## ordered Ga₀.₂Al₀.₈Sb (Imm2)
r2SCAN results
r2SCAN-BTE κl ∥ a at 300 K: 43.37 W/(m·K)
κL along b at 300 K (r2SCAN, phonon BTE): 33.20 W/(m·K)
lattice contribution to the c-axis thermal conductivity at 300 K from Boltzmann transport theory at the r2SCAN level: 37.49 W/(m·K)
phonon mean free path at 50% cumulative lattice thermal conductivity at 300 K (BTE, r2SCAN): 655.4 nm
direction-averaged phonon thermal conductivity of the isotopically pure crystal at 300 K from the Boltzmann transport equation with r2SCAN: 38.87 W/(m·K)
four-phonon scattering fraction for heat-carrying modes at 300 K from the Boltzmann transport equation with r2SCAN: 15.0 %

## Re4As6Se3 (R3m)
r2SCAN results
remark: without scattering by electrons
r2SCAN-BTE κl ∥ a at 300 K: 12.60 W/(m·K)
κL along b at 300 K (r2SCAN, phonon BTE): 12.60 W/(m·K)
lattice contribution to the c-axis thermal conductivity at 300 K from Boltzmann transport theory at the r2SCAN level: 13.00 W/(m·K)
direction-averaged phonon thermal conductivity of the isotopically pure crystal at 300 K from the Boltzmann transport equation with r2SCAN: 12.87 W/(m·K)
lattice thermal conductivity along the most conductive direction at 300 K (BTE, r2SCAN): 13.00 W/(m·K)

## antifluorite Mg₂Ge (Fm3̄m)
r2SCAN results
r2SCAN-BTE κl ∥ a at 300 K: 10.12 W/(m·K)
κL along b at 300 K (r2SCAN, phonon BTE): 10.12 W/(m·K)
lattice contribution to the c-axis thermal conductivity at 300 K from Boltzmann transport theory at the r2SCAN level: 10.12 W/(m·K)
phonon mean free path at 50% cumulative lattice thermal conductivity at 300 K (BTE, r2SCAN): 14.6 nm
direction-averaged phonon thermal conductivity of the isotopically pure crystal at 300 K from the Boltzmann transport equation with r2SCAN: 10.84 W/(m·K)
four-phonon scattering fraction for heat-carrying modes at 300 K from the Boltzmann transport equation with r2SCAN: 8.0 %
measured: thermal conductivity = 0.1 W/(cm K), or 10 W/(m K) (298 K, modulated Angström method)

## YZnPO (R3̄m)
r2SCAN results
r2SCAN-BTE κl ∥ a at 300 K: 9.80 W/(m·K)
κL along b at 300 K (r2SCAN, phonon BTE): 9.80 W/(m·K)
lattice contribution to the c-axis thermal conductivity at 300 K from Boltzmann transport theory at the r2SCAN level: 6.06 W/(m·K)
phonon mean free path at 50% cumulative lattice thermal conductivity at 300 K (BTE, r2SCAN): 68.5 nm
direction-averaged phonon thermal conductivity of the isotopically pure crystal at 300 K from the Boltzmann transport equation with r2SCAN: 8.72 W/(m·K)
four-phonon scattering fraction for heat-carrying modes at 300 K from the Boltzmann transport equation with r2SCAN: 7.0 %

## V8O (P42/mnm)
r2SCAN results
remark: without scattering by electrons; metallic, and in good metals electrons carry most of the heat; the lattice part leaves out scattering by electrons, so may be too high
r2SCAN-BTE κl ∥ a at 300 K: 29.22 W/(m·K)
κL along b at 300 K (r2SCAN, phonon BTE): 29.22 W/(m·K)
lattice contribution to the c-axis thermal conductivity at 300 K from Boltzmann transport theory at the r2SCAN level: 57.61 W/(m·K)
direction-averaged phonon thermal conductivity of the isotopically pure crystal at 300 K from the Boltzmann transport equation with r2SCAN: 38.70 W/(m·K)
lattice thermal conductivity along the most conductive direction at 300 K (BTE, r2SCAN): 57.61 W/(m·K)

## magnesium mercury telluride (MgHg₂Te₃) (Cc)
r2SCAN+rVV10 results
r2SCAN-BTE κl ∥ a at 300 K: 0.42 W/(m·K)
κL along b at 300 K (r2SCAN, phonon BTE): 0.37 W/(m·K)
lattice contribution to the c-axis thermal conductivity at 300 K from Boltzmann transport theory at the r2SCAN level: 0.45 W/(m·K)
phonon mean free path at 50% cumulative lattice thermal conductivity at 300 K (BTE, r2SCAN): 20.5 nm
direction-averaged phonon thermal conductivity of the isotopically pure crystal at 300 K from the Boltzmann transport equation with r2SCAN: 0.42 W/(m·K)
four-phonon scattering fraction for heat-carrying modes at 300 K from the Boltzmann transport equation with r2SCAN: 37.1 %

## CuCd2GaTe4 (I-42m)
r2SCAN+rVV10 results
r2SCAN-BTE κl ∥ a at 300 K: 4.53 W/(m·K)
κL along b at 300 K (r2SCAN, phonon BTE): 4.53 W/(m·K)
lattice contribution to the c-axis thermal conductivity at 300 K from Boltzmann transport theory at the r2SCAN level: 3.80 W/(m·K)
phonon mean free path at 50% cumulative lattice thermal conductivity at 300 K (BTE, r2SCAN): 94.3 nm
direction-averaged phonon thermal conductivity of the isotopically pure crystal at 300 K from the Boltzmann transport equation with r2SCAN: 4.34 W/(m·K)
four-phonon contribution to the total scattering rate of heat-carrying phonons at 300 K (dispersion-corrected r2SCAN): 19 %

## lithium barium phosphide (Li₄BaP₂) (R3̄m)
r2SCAN results
r2SCAN-BTE κl ∥ a at 300 K: 3.39 W/(m·K)
κL along b at 300 K (r2SCAN, phonon BTE): 3.39 W/(m·K)
lattice contribution to the c-axis thermal conductivity at 300 K from Boltzmann transport theory at the r2SCAN level: 2.62 W/(m·K)
phonon mean free path at 50% cumulative lattice thermal conductivity at 300 K (BTE, r2SCAN): 26.6 nm
direction-averaged phonon thermal conductivity of the isotopically pure crystal at 300 K from the Boltzmann transport equation with r2SCAN: 3.18 W/(m·K)
four-phonon scattering fraction for heat-carrying modes at 300 K from the Boltzmann transport equation with r2SCAN: 6.9 %

## MgGa₂GeN₄ (I4̄2m)
r2SCAN results
r2SCAN-BTE κl ∥ a at 300 K: 89.07 W/(m·K)
κL along b at 300 K (r2SCAN, phonon BTE): 89.07 W/(m·K)
lattice contribution to the c-axis thermal conductivity at 300 K from Boltzmann transport theory at the r2SCAN level: 89.56 W/(m·K)
phonon mean free path at 50% cumulative lattice thermal conductivity at 300 K (BTE, r2SCAN): 315.2 nm
direction-averaged phonon thermal conductivity of the isotopically pure crystal at 300 K from the Boltzmann transport equation with r2SCAN: 97.09 W/(m·K)
four-phonon scattering fraction for heat-carrying modes at 300 K from the Boltzmann transport equation with r2SCAN: 2.3 %

## Mg₂OSe (Pmmn)
r2SCAN results
r2SCAN-BTE κl ∥ a at 300 K: 6.46 W/(m·K)
κL along b at 300 K (r2SCAN, phonon BTE): 11.10 W/(m·K)
lattice contribution to the c-axis thermal conductivity at 300 K from Boltzmann transport theory at the r2SCAN level: 5.61 W/(m·K)
phonon mean free path at 50% cumulative lattice thermal conductivity at 300 K (BTE, r2SCAN): 15.3 nm
direction-averaged phonon thermal conductivity of the isotopically pure crystal at 300 K from the Boltzmann transport equation with r2SCAN: 7.96 W/(m·K)
four-phonon scattering fraction for heat-carrying modes at 300 K from the Boltzmann transport equation with r2SCAN: 8.6 %

## Cu₂CdSiSe₄ (Pc)
r2SCAN+rVV10 results
r2SCAN-BTE κl ∥ a at 300 K: 2.30 W/(m·K)
κL along b at 300 K (r2SCAN, phonon BTE): 2.35 W/(m·K)
lattice contribution to the c-axis thermal conductivity at 300 K from Boltzmann transport theory at the r2SCAN level: 2.65 W/(m·K)
phonon mean free path at 50% cumulative lattice thermal conductivity at 300 K (BTE, r2SCAN): 101.6 nm
direction-averaged phonon thermal conductivity of the isotopically pure crystal at 300 K from the Boltzmann transport equation with r2SCAN: 2.45 W/(m·K)
four-phonon scattering fraction for heat-carrying modes at 300 K from the Boltzmann transport equation with r2SCAN: 15.3 %

## copper zinc gallium telluride (CuZn₂GaTe₄) (I4̄2m)
r2SCAN+rVV10 results
r2SCAN-BTE κl ∥ a at 300 K: 13.11 W/(m·K)
κL along b at 300 K (r2SCAN, phonon BTE): 13.11 W/(m·K)
lattice contribution to the c-axis thermal conductivity at 300 K from Boltzmann transport theory at the r2SCAN level: 13.01 W/(m·K)
phonon mean free path at 50% cumulative lattice thermal conductivity at 300 K (BTE, r2SCAN): 186.7 nm
direction-averaged phonon thermal conductivity of the isotopically pure crystal at 300 K from the Boltzmann transport equation with r2SCAN: 13.42 W/(m·K)
four-phonon scattering fraction for heat-carrying modes at 300 K from the Boltzmann transport equation with r2SCAN: 16.5 %

## ordered Mg₀.₂₅Cd₀.₂₅Zn₀.₅Se (I4̄2m)
r2SCAN results
r2SCAN-BTE κl ∥ a at 300 K: 7.62 W/(m·K)
κL along b at 300 K (r2SCAN, phonon BTE): 7.62 W/(m·K)
lattice contribution to the c-axis thermal conductivity at 300 K from Boltzmann transport theory at the r2SCAN level: 6.98 W/(m·K)
phonon mean free path at 50% cumulative lattice thermal conductivity at 300 K (BTE, r2SCAN): 111.0 nm
direction-averaged phonon thermal conductivity of the isotopically pure crystal at 300 K from the Boltzmann transport equation with r2SCAN: 7.66 W/(m·K)
four-phonon scattering fraction for heat-carrying modes at 300 K from the Boltzmann transport equation with r2SCAN: 15.8 %

## Li₂GeO₃ (Cmc2₁)
r2SCAN results
r2SCAN-BTE κl ∥ a at 300 K: 9.83 W/(m·K)
κL along b at 300 K (r2SCAN, phonon BTE): 12.01 W/(m·K)
lattice contribution to the c-axis thermal conductivity at 300 K from Boltzmann transport theory at the r2SCAN level: 17.14 W/(m·K)
phonon mean free path at 50% cumulative lattice thermal conductivity at 300 K (BTE, r2SCAN): 49.8 nm
direction-averaged phonon thermal conductivity of the isotopically pure crystal at 300 K from the Boltzmann transport equation with r2SCAN: 13.33 W/(m·K)
four-phonon scattering fraction for heat-carrying modes at 300 K from the Boltzmann transport equation with r2SCAN: 6.1 %

## barium calcium magnesium phosphide (BaCaMgP₂) (Cmc2₁)
r2SCAN results
r2SCAN-BTE κl ∥ a at 300 K: 3.64 W/(m·K)
κL along b at 300 K (r2SCAN, phonon BTE): 2.05 W/(m·K)
lattice contribution to the c-axis thermal conductivity at 300 K from Boltzmann transport theory at the r2SCAN level: 2.60 W/(m·K)
phonon mean free path at 50% cumulative lattice thermal conductivity at 300 K (BTE, r2SCAN): 33.7 nm
direction-averaged phonon thermal conductivity of the isotopically pure crystal at 300 K from the Boltzmann transport equation with r2SCAN: 2.80 W/(m·K)
four-phonon scattering fraction for heat-carrying modes at 300 K from the Boltzmann transport equation with r2SCAN: 5.3 %

## 1T-SnS₂
r2SCAN+rVV10 results
r2SCAN-BTE κl ∥ a at 300 K: 16.15 W/(m·K)
κL along b at 300 K (r2SCAN, phonon BTE): 16.15 W/(m·K)
lattice contribution to the c-axis thermal conductivity at 300 K from Boltzmann transport theory at the r2SCAN level: 2.32 W/(m·K)
phonon mean free path at 50% cumulative lattice thermal conductivity at 300 K (BTE, r2SCAN): 65.0 nm
direction-averaged phonon thermal conductivity of the isotopically pure crystal at 300 K from the Boltzmann transport equation with r2SCAN: 11.76 W/(m·K)
four-phonon scattering fraction for heat-carrying modes at 300 K from the Boltzmann transport equation with r2SCAN: 4.0 %
measured: SnS2 (P-3m1): thermal conductivity = 3.45 W/(m K) (nanostructure, 16 nm, in the basal plane, 295 K, microfabricated thermoelectric measurement platform)

## BiSiTe₃ (P3̄1m)
r2SCAN+rVV10 results
r2SCAN-BTE κl ∥ a at 300 K: 2.96 W/(m·K)
κL along b at 300 K (r2SCAN, phonon BTE): 2.96 W/(m·K)
lattice contribution to the c-axis thermal conductivity at 300 K from Boltzmann transport theory at the r2SCAN level: 0.94 W/(m·K)
phonon mean free path at 50% cumulative lattice thermal conductivity at 300 K (BTE, r2SCAN): 56.9 nm
direction-averaged phonon thermal conductivity of the isotopically pure crystal at 300 K from the Boltzmann transport equation with r2SCAN: 2.30 W/(m·K)
four-phonon scattering fraction for heat-carrying modes at 300 K from the Boltzmann transport equation with r2SCAN: 8.1 %
measured: BiSiTe3 (R-3): thermal conductivity = 0.84 W/(m K) (single crystal, 320 K, less the electrons' part), thermal conductivity = 1.01 W/(m K) (polycrystal, 310 K, less the electrons' part)

## Sr₃SiO₅ (P4/ncc)
r2SCAN results
r2SCAN-BTE κl ∥ a at 300 K: 1.93 W/(m·K)
κL along b at 300 K (r2SCAN, phonon BTE): 1.93 W/(m·K)
lattice contribution to the c-axis thermal conductivity at 300 K from Boltzmann transport theory at the r2SCAN level: 1.54 W/(m·K)
phonon mean free path at 50% cumulative lattice thermal conductivity at 300 K (BTE, r2SCAN): 6.6 nm
direction-averaged phonon thermal conductivity of the isotopically pure crystal at 300 K from the Boltzmann transport equation with r2SCAN: 1.82 W/(m·K)
four-phonon scattering fraction for heat-carrying modes at 300 K from the Boltzmann transport equation with r2SCAN: 18.1 %

## ordered Mg₀.₂₅Hg₀.₅Zn₀.₂₅Se (I4̄)
r2SCAN+rVV10 results
r2SCAN-BTE κl ∥ a at 300 K: 0.58 W/(m·K)
κL along b at 300 K (r2SCAN, phonon BTE): 0.58 W/(m·K)
lattice contribution to the c-axis thermal conductivity at 300 K from Boltzmann transport theory at the r2SCAN level: 0.66 W/(m·K)
phonon mean free path at 50% cumulative lattice thermal conductivity at 300 K (BTE, r2SCAN): 7.9 nm
direction-averaged phonon thermal conductivity of the isotopically pure crystal at 300 K from the Boltzmann transport equation with r2SCAN: 0.61 W/(m·K)
four-phonon scattering fraction for heat-carrying modes at 300 K from the Boltzmann transport equation with r2SCAN: 42.2 %

## Cu₂HgSiSe₄ (Pmn2₁)
r2SCAN results
r2SCAN-BTE κl ∥ a at 300 K: 1.43 W/(m·K)
κL along b at 300 K (r2SCAN, phonon BTE): 1.04 W/(m·K)
lattice contribution to the c-axis thermal conductivity at 300 K from Boltzmann transport theory at the r2SCAN level: 1.18 W/(m·K)
phonon mean free path at 50% cumulative lattice thermal conductivity at 300 K (BTE, r2SCAN): 88.7 nm
direction-averaged phonon thermal conductivity of the isotopically pure crystal at 300 K from the Boltzmann transport equation with r2SCAN: 1.23 W/(m·K)
four-phonon scattering fraction for heat-carrying modes at 300 K from the Boltzmann transport equation with r2SCAN: 24.7 %

## zinc tantalum nitride (Zn₂TaN₃) (Cmc2₁)
r2SCAN results
r2SCAN-BTE κl ∥ a at 300 K: 21.52 W/(m·K)
κL along b at 300 K (r2SCAN, phonon BTE): 22.04 W/(m·K)
lattice contribution to the c-axis thermal conductivity at 300 K from Boltzmann transport theory at the r2SCAN level: 25.10 W/(m·K)
phonon mean free path at 50% cumulative lattice thermal conductivity at 300 K (BTE, r2SCAN): 123.1 nm
direction-averaged phonon thermal conductivity of the isotopically pure crystal at 300 K from the Boltzmann transport equation with r2SCAN: 23.91 W/(m·K)
four-phonon scattering fraction for heat-carrying modes at 300 K from the Boltzmann transport equation with r2SCAN: 6.7 %

## hafnium sulfide (HfS₃) (P2₁/m)
r2SCAN+rVV10 results
r2SCAN-BTE κl ∥ a at 300 K: 11.26 W/(m·K)
κL along b at 300 K (r2SCAN, phonon BTE): 24.34 W/(m·K)
lattice contribution to the c-axis thermal conductivity at 300 K from Boltzmann transport theory at the r2SCAN level: 1.77 W/(m·K)
phonon mean free path at 50% cumulative lattice thermal conductivity at 300 K (BTE, r2SCAN): 94.8 nm
direction-averaged phonon thermal conductivity of the isotopically pure crystal at 300 K from the Boltzmann transport equation with r2SCAN: 12.52 W/(m·K)
four-phonon scattering fraction for heat-carrying modes at 300 K from the Boltzmann transport equation with r2SCAN: 8.5 %

## PdTeCl₂ (P1̄)
r2SCAN+rVV10 results
r2SCAN-BTE κl ∥ a at 300 K: 2.44 W/(m·K)
κL along b at 300 K (r2SCAN, phonon BTE): 2.96 W/(m·K)
lattice contribution to the c-axis thermal conductivity at 300 K from Boltzmann transport theory at the r2SCAN level: 1.13 W/(m·K)
phonon mean free path at 50% cumulative lattice thermal conductivity at 300 K (BTE, r2SCAN): 16.1 nm
direction-averaged phonon thermal conductivity of the isotopically pure crystal at 300 K from the Boltzmann transport equation with r2SCAN: 2.18 W/(m·K)
four-phonon scattering fraction for heat-carrying modes at 300 K from the Boltzmann transport equation with r2SCAN: 9.0 %

## Zn2SeS (P3m1)
r2SCAN+rVV10 results
r2SCAN-BTE κl ∥ a at 300 K: 18.40 W/(m·K)
κL along b at 300 K (r2SCAN, phonon BTE): 18.40 W/(m·K)
lattice contribution to the c-axis thermal conductivity at 300 K from Boltzmann transport theory at the r2SCAN level: 18.64 W/(m·K)
phonon mean free path at 50% cumulative lattice thermal conductivity at 300 K (BTE, r2SCAN): 298.9 nm
direction-averaged phonon thermal conductivity of the isotopically pure crystal at 300 K from the Boltzmann transport equation with r2SCAN: 19.42 W/(m·K)
four-phonon scattering fraction for heat-carrying modes at 300 K from the Boltzmann transport equation with r2SCAN: 15.5 %

## magnesium oxide (MgO₂) (Pa3̄)
r2SCAN results
r2SCAN-BTE κl ∥ a at 300 K: 39.42 W/(m·K)
κL along b at 300 K (r2SCAN, phonon BTE): 39.42 W/(m·K)
lattice contribution to the c-axis thermal conductivity at 300 K from Boltzmann transport theory at the r2SCAN level: 39.42 W/(m·K)
phonon mean free path at 50% cumulative lattice thermal conductivity at 300 K (BTE, r2SCAN): 34.8 nm
direction-averaged phonon thermal conductivity of the isotopically pure crystal at 300 K from the Boltzmann transport equation with r2SCAN: 41.96 W/(m·K)
four-phonon scattering fraction for heat-carrying modes at 300 K from the Boltzmann transport equation with r2SCAN: 7.2 %

## ordered CuGa₀.₅Al₀.₅Se₂ (I4̄)
r2SCAN results
r2SCAN-BTE κl ∥ a at 300 K: 6.78 W/(m·K)
κL along b at 300 K (r2SCAN, phonon BTE): 6.78 W/(m·K)
lattice contribution to the c-axis thermal conductivity at 300 K from Boltzmann transport theory at the r2SCAN level: 6.80 W/(m·K)
phonon mean free path at 50% cumulative lattice thermal conductivity at 300 K (BTE, r2SCAN): 244.4 nm
direction-averaged phonon thermal conductivity of the isotopically pure crystal at 300 K from the Boltzmann transport equation with r2SCAN: 6.84 W/(m·K)
four-phonon scattering fraction for heat-carrying modes at 300 K from the Boltzmann transport equation with r2SCAN: 14.5 %

## Y2SiP (Cmcm)
r2SCAN results
remark: without scattering by electrons; metallic, and in good metals electrons carry most of the heat; the lattice part leaves out scattering by electrons, so may be too high
r2SCAN-BTE κl ∥ a at 300 K: 16.05 W/(m·K)
κL along b at 300 K (r2SCAN, phonon BTE): 6.28 W/(m·K)
lattice contribution to the c-axis thermal conductivity at 300 K from Boltzmann transport theory at the r2SCAN level: 15.01 W/(m·K)
direction-averaged phonon thermal conductivity of the isotopically pure crystal at 300 K from the Boltzmann transport equation with r2SCAN: 12.47 W/(m·K)
lattice thermal conductivity along the most conductive direction at 300 K (BTE, r2SCAN): 16.05 W/(m·K)

## strontium lanthanum oxide (Sr₃La₄O₉) (Cc)
r2SCAN results
r2SCAN-BTE κl ∥ a at 300 K: 2.44 W/(m·K)
κL along b at 300 K (r2SCAN, phonon BTE): 2.43 W/(m·K)
lattice contribution to the c-axis thermal conductivity at 300 K from Boltzmann transport theory at the r2SCAN level: 2.39 W/(m·K)
phonon mean free path at 50% cumulative lattice thermal conductivity at 300 K (BTE, r2SCAN): 23.6 nm
direction-averaged phonon thermal conductivity of the isotopically pure crystal at 300 K from the Boltzmann transport equation with r2SCAN: 2.41 W/(m·K)
four-phonon scattering fraction for heat-carrying modes at 300 K from the Boltzmann transport equation with r2SCAN: 7.5 %

## beryllium telluride (BeTe) (F4̄3m)
r2SCAN results
r2SCAN-BTE κl ∥ a at 300 K: 77.25 W/(m·K)
κL along b at 300 K (r2SCAN, phonon BTE): 77.25 W/(m·K)
lattice contribution to the c-axis thermal conductivity at 300 K from Boltzmann transport theory at the r2SCAN level: 77.25 W/(m·K)
phonon mean free path at 50% cumulative lattice thermal conductivity at 300 K (BTE, r2SCAN): 161.9 nm
direction-averaged phonon thermal conductivity of the isotopically pure crystal at 300 K from the Boltzmann transport equation with r2SCAN: 152.78 W/(m·K)
four-phonon scattering fraction for heat-carrying modes at 300 K from the Boltzmann transport equation with r2SCAN: 10.1 %

## InAsS₄ (P2/m)
r2SCAN+rVV10 results
remark: without scattering by electrons
r2SCAN-BTE κl ∥ a at 300 K: 6.92 W/(m·K)
κL along b at 300 K (r2SCAN, phonon BTE): 6.58 W/(m·K)
lattice contribution to the c-axis thermal conductivity at 300 K from Boltzmann transport theory at the r2SCAN level: 1.65 W/(m·K)
direction-averaged phonon thermal conductivity of the isotopically pure crystal at 300 K from the Boltzmann transport equation with r2SCAN: 5.06 W/(m·K)
lattice thermal conductivity along the most conductive direction at 300 K (BTE, r2SCAN): 6.92 W/(m·K)

## lithium osmium hydride (Li₄OsH₆) (R3̄c)
r2SCAN results
r2SCAN-BTE κl ∥ a at 300 K: 3.69 W/(m·K)
κL along b at 300 K (r2SCAN, phonon BTE): 3.69 W/(m·K)
lattice contribution to the c-axis thermal conductivity at 300 K from Boltzmann transport theory at the r2SCAN level: 5.32 W/(m·K)
phonon mean free path at 50% cumulative lattice thermal conductivity at 300 K (BTE, r2SCAN): 18.1 nm
direction-averaged phonon thermal conductivity of the isotopically pure crystal at 300 K from the Boltzmann transport equation with r2SCAN: 4.29 W/(m·K)
four-phonon scattering fraction for heat-carrying modes at 300 K from the Boltzmann transport equation with r2SCAN: 12.9 %

## ordered In₀.₅GaAl₀.₅O₃ (C2/c)
r2SCAN results
r2SCAN-BTE κl ∥ a at 300 K: 10.37 W/(m·K)
κL along b at 300 K (r2SCAN, phonon BTE): 12.37 W/(m·K)
lattice contribution to the c-axis thermal conductivity at 300 K from Boltzmann transport theory at the r2SCAN level: 16.63 W/(m·K)
phonon mean free path at 50% cumulative lattice thermal conductivity at 300 K (BTE, r2SCAN): 118.2 nm
direction-averaged phonon thermal conductivity of the isotopically pure crystal at 300 K from the Boltzmann transport equation with r2SCAN: 13.25 W/(m·K)
four-phonon scattering fraction for heat-carrying modes at 300 K from the Boltzmann transport equation with r2SCAN: 3.7 %